Calculated properties

compound  symmetry  system  measured  method  remark  computed direct gap Eg,dir [eV]
Cu2GaAlS4  I-4  -  -  DFT (PBE)  -  1.127
10H-SiC  P3m1  biaxial ε∥ = +2.4%, (0001) plane  unstrained SiC (3C, F-43m): smallest direct gap = 6.0 eV (298 K)  DFT (PBE)  -  3.089
high quartz (SiO2)  -  biaxial ε∥ = +1%, (10-10) plane  unstrained SiO2 (P42/mnm): optical gap = 8.75 eV (single crystal, 290 K, optical absorption threshold)  SCAN  -  6.352
Ga6P2As3Sb  Cm  shear strain of +2.25% between the [100] and [010] directions  -  PBE0@PBE  doubtful: a single step from semilocal orbitals may not be sound here  1.474
Ga2AsCl  Pmn21  +1% biaxial strain in the (001) plane  -  HSE06@PBE  -  1.521
AlGa2ScO6  Cm  at a pressure of 10 GPa  -  GW (G₀W₀@PBE)  -  5.229
SnSi2O6  C222  +4.5% biaxial strain in the (001) plane, other dimensions held  -  PBE+D3(BJ)  -  2.956
Al3In2As5  R3m  biaxial ε∥ = +2%, (0001) plane  -  DFT (LDA)  -  0.470
TiSc2ZnO6  R3  -  -  hybrid DFT (HSE06)  -  5.198
SnPBr  P3m1  at a pressure of 2 GPa  -  GW (G₀W₀@LDA)  -  1.765
WO3  R-3c  -  WO3 (P21/c): smallest direct gap = 3.5 eV (direct optical gap, photoelectrochemical)  DFT (PBE)  doubtful  0.647
Mg3HgSTe3  Pmm2  -0.5% uniaxial strain along [100]  -  DFT (PBEsol)  -  1.064
SnTiSr2O6  Pmm2  lattice parameters set to Ba2TiSnO6 values  -  DFT (PBE)  -  2.394
MgCd5Se6  P3m1  -  -  PBE+D3(BJ)  -  0.854
PtZrS4  P2/m  +2.4% uniaxial strain parallel to [010]  -  GW (G₀W₀@PBE)  -  1.367
2H-WTe2  P63/mmc  -  -  HSE06@PBE  -  1.438